Ni2BaSi2 in Cmcm was studied in r2SCAN+rVV10, where its D_calc equals 5.31 g/cm3, its formation energy with respect to competing phases equals -29 meV per atom, its cohesive energy (E_coh) equals 4.93 eV atom⁻¹ and its DOS at the Fermi level equals 0.31 per eV per atom.

Te3I in P4/nmm was studied in rev-vdW-DF2, where its net magnetization equals 0.00 μ_B/atom.

anion-initiated AlGaP2 on silicon strained by +1.4% was studied in HSE06 with PBE spin-orbit shift and PBE potential alignment (remark: positive if it keeps its carrier in the second material), where its valence band offset equals 0.424 eV and its CBM offset equals 0.825 eV.

Ruddlesden-Popper ZrBa2O4 was studied in r2SCAN, with faces that a learned potential relaxed and DFT didn't, where its nanoparticle formation energy ΔEf at a size of 5 nm, using slab models relaxed only with a machine-learned interatomic potential equals -3.238 eV atom⁻¹.

Within our DFT code (PBEsol), SiO2: α-quartz with 1 B, 2 O and 1 H added, structure 8631cf is found to have a relative energy (starting structure = 0) of -13.07 eV.

As measured, WSi2 (I4/mmm) has a formation enthalpy of -92 kJ/mol, or -0.318 eV/atom (MoSi2-type, C11b, 298 K). Within r2SCAN, C11b WSi2 is found to have a ΔEf of -0.31 eV atom⁻¹.

Within HSE06, NaBaAl4O6N in P31c is found to have a calculated VBM–CBM gap of 6.25 eV.

Within r2SCAN, ZrRu2SiC in Cmcm is found to have a D_calc of 7.84 g/cm3, a cohesive energy (E_coh) of 6.68 eV atom⁻¹ and a DOS at the Fermi level of 0.37 per eV per atom.

Within band alignment (HSE06, as a correction to r2SCAN+rVV10), the (101) facet of ZrIn2Br6 in P4/mnc (against: TiO2) is found to have a CBO with respect to rutile TiO2 (HSE06, lowest-energy surface) of 1.05 eV, a hole barrier height from rutile TiO2 (HSE06) of -1.59 eV and a limiting carrier injection barrier from rutile TiO2 (HSE06) of -1.59 eV.

Within RPBE, the (001) facet of PdIr2Rh2 in I4/mmm is found to have a RPBE-calculated nitrogen adsorption energy ΔE_N* of 0.02 eV, a RPBE-calculated oxygen adsorption energy ΔE_O* of 0.67 eV and a RPBE adsorption energy difference E_ads(N) − E_ads(O) of -0.65 eV.

Ir3Co5P4 in P-42m was studied in PBE, where its D_calc equals 10.79 g/cm3, its formation energy with respect to competing phases equals 39 meV per atom, its cohesive energy (E_coh) equals 5.56 eV atom⁻¹ and its DOS at the Fermi level equals 0.44 per eV per atom.

GeO2, doped with 10^19 cm⁻³ Ga, grown at 600 °C with anion share 1 and 10^−5 bar of hydrogen, annealed at 600 °C was studied in VASP (PBEsol with hybrid band edges) (remark: hydrogen from H2 or its compound with the anion, whichever gives it the lower chemical potential), where its Fermi level at 300 K equals 0.594 eV, its acceptor depth equals 0.178 eV, its log₁₀ of the solubility C_sol in cm⁻³ equals 16.63 and its supersaturation of the dopant equals 0.537 eV.

When Bi2BaO6 (P-31m) is measured, the optical gap is 2.6 eV (diffuse reflectance). Within HSE06, Bi2BaO6 in P-31m is found to have a calculated VBM–CBM gap of 2.63 eV.

Tl in Cu at 253 °C and −0.8 GPa was studied in PBEsol barriers and modes in the five-frequency model (remark: positive pressure is hydrostatic tension), where its log10 impurity diffusivity [cm^2/s] equals -19.44.

Within r2SCAN, ZnSrOSe in P6_3mc is found to have a calculated VBM–CBM gap of 2.64 eV.

Within r2SCAN+rVV10, ZrYSb in I4/mmm (remark: the magnetic order is undecided) is found to have a largest site-resolved magnetic moment of 0.08 μB, a magnetic polarization J of 0.05 T, a magnitude of the spin polarization at the Fermi level of 21 % and a lowest energy among non-FM spin configurations, referenced to FM of 0.0 meV per magnetic atom.

Within HSE06 with PBE spin-orbit shift and PBE potential alignment, Ga3InPAs3 on GaAs at +0% strain, cation first (remark: positive if it keeps its carrier in the second material) is found to have a CBM offset of -0.111 eV.

the Mg–P center in GaN was studied in VASP (PBE), where its trap level above the valence band edge equals 0.5885 eV, its DLTS peak temperature Tm equals 284 K, its Eem equals 2.51 eV and its radiative electron-capture coefficient Cn equals 1.40 10⁻¹³ cm³/s.

an Al3InP4 region 1.25 µm thick with a doping level of 1 × 10¹⁵ cm⁻³ was studied in PBE phonon scattering with HSE06-matched bands in an energy-diffusion equation, where its electron drift velocity under breakdown conditions equals 0.663 10⁷ cm/s.

As measured, Pb2TeO5 (C2/c) has a volume of 14.66 Å³/atom (diffraction). Pb2TeO5 in C2/c was studied in r2SCAN, where its atomic volume equals 14.8 Å3/atom.

Within r2SCAN, AlB4O6N in P6_3mc is found to have a calculated VBM–CBM gap of 8.39 eV.

Within PBE, ThGa2 in I41/amd is found to have a D_calc of 9.17 g/cm3, a formation energy with respect to competing phases of -59 meV per atom, a cohesive energy (E_coh) of 4.48 eV atom⁻¹ and a DOS at the Fermi level of 0.16 per eV per atom.

CsCl-type IrGa in Pm-3m was studied in PBE, where its D_calc equals 15.23 g/cm3, its formation energy with respect to competing phases equals 4 meV per atom, its cohesive energy (E_coh) equals 5.34 eV atom⁻¹ and its DOS at the Fermi level equals 0.29 per eV per atom.

Within r2SCAN, interstitial H in AcNi4B in P6/mmm is found to have a H–host binding energy for a single guest atom of 0.35 eV, a ΔV_rel(H_i) of 2.9 Å³ and a Δμ_tot of the cell upon incorporation of a single H atom of 0.00 μB.

Within B3LYP-D3(BJ) energies with OrbMol vibrations in transition-state theory, the SiH3(N(CC(F)(F)F)CC(F)(F)F) precursor at a temperature of 200 °C is found to have a log₁₀(selectivity for oxide) of 1.31.

Within LDA, Ir2W in Cm is found to have a net magnetization of 0.00 μ_B/atom.

H in W with 8 ppm Ti at 280 °C was studied in our DFT code (LDA), where its migration energy equals 0.152 eV, its trap-site binding energy equals 0.299 eV, its log10 of the apparent diffusion coefficient in m²/s equals -8.444 and its common logarithm of the permeability in mol/(m s √Pa) equals -15.01.

Within DD-r2SCANH with spin-orbit coupling, BiK2F5 in Cmcm is found to have a DD-r²SCANH direct–fundamental gap difference Eg,dir − Eg of 0.04 eV.

AlN: AlN with 1 Ge added, and 1 Al and 2 N removed, in charge state −1, structure 4ad552 was studied in our DFT code (PBEsol), where its relative energy (starting structure = 0) equals -0.71 eV.

Within PBE spin-spin tensor, NV⁻ in 3C-SiC with back C at (−1.3, −2, 0)% strain is found to have an axial zero-field splitting (ZFS) constant D of 2214 MHz and a transverse zero-field splitting E of 445 MHz.

VTaPdS6 in Cm was studied in r2SCAN+rVV10, where its atomic volume equals 18.6 Å3/atom.

LaRu2C2 in Fddd was studied in r2SCAN, where its net magnetization equals 0.00 μ_B/atom.